compound; space group; functional; atomic volume [Å^3/atom]; experimental value
BaC6; R-3m; r²SCAN; 12.2; -
SrHgGeSe4; Ama2; r²SCAN; 28.5; volume 27.61 Å³/atom (293 K, diffraction)
BaAu5; P6/mmm; r²SCAN; 22.2; volume 21.23 Å³/atom (diffraction)
LiAg3; P63/mmc; r²SCAN; 16.6; -